First-principles data

* Mg2Si (Fm-3m): r²SCAN computed band gap 0.44 eV; vs measured: band gap 0.77 eV (antifluorite, 0 K)
* MgSnO$_3$ (I4/mcm): r²SCAN computed band gap 2.42 eV; vs measured: MgSnO3 (phase not stated): optical gap 3.38 eV (film, direct allowed, spray-deposited from 1:1 Mg:Sn solution, annealed at 500 C, Tauc plot)
* Hg$_2$CdSeS$_2$ (Cmc2$_1$): r2SCAN+rVV10 computed band gap 0.25 eV
* TaTe4 (P4/mcc): r2SCAN+rVV10 computed band gap 0.00 eV; vs measured: band gap 0 eV (metallic, no gap)
* I$_2$O$_5$ (P2$_1$/c): r2SCAN+rVV10 computed band gap 3.18 eV
* Tm$_6$ReO$_{12}$ (R$\bar{3}$): r²SCAN (remark: 4f levels left out) computed band gap 0.45 eV
* Co$_2$AlSi$_2$ (P$\bar{3}$m1): r²SCAN computed band gap 0.00 eV
* Sr$_4$Bi$_3$ (I$\bar{4}$3d): r2SCAN+rVV10 computed band gap 0.00 eV
* Na2TiI6 (P21/c): r2SCAN+rVV10 computed band gap 1.06 eV
* AgCd$_2$InS$_4$ (I$\bar{4}$2m): r2SCAN+rVV10 computed band gap 1.08 eV
* CuCN$_2$ (Cmcm): r²SCAN computed band gap 0.41 eV
* Eu$_2$MgH$_6$ (P$\bar{3}$m1): r²SCAN computed band gap 0.44 eV
* cubanite (CuFe$_2$S$_3$): r²SCAN computed band gap 0.81 eV
* KLi3B4O8 (R-3): r²SCAN computed band gap 5.92 eV
* Ni2FePdO6 (R3): r2SCAN+U computed band gap 0.00 eV
* LaY$_3$O$_6$ (C2): r²SCAN computed band gap 4.17 eV
* MgBe$_2$Te$_3$ (Cc): r2SCAN+rVV10 computed band gap 2.38 eV
* Cu$_2$ScGaO$_4$ (P$\bar{3}$m1): r²SCAN computed band gap 1.39 eV
* NiZr$_6$Cl$_{15}$ (Im$\bar{3}$m): r²SCAN computed band gap 0.00 eV
* Ga$_2$SnO$_4$ (Ama2): r²SCAN computed band gap 3.49 eV
* Zn$_2$VN$_3$ (Cmc2$_1$): r²SCAN computed band gap 1.47 eV; vs measured: Zn2VN3 (alloy, P63mc): band gap 2.15 eV (film, optical transmittance edge)
* Sr2CoIrO6 (P-1): r2SCAN+U computed band gap 0.63 eV
* PbZrO$_3$ (Pba2): r²SCAN computed band gap 3.51 eV
* Ag$_2$MgSnS$_4$ (I$\bar{4}$): r²SCAN computed band gap 1.26 eV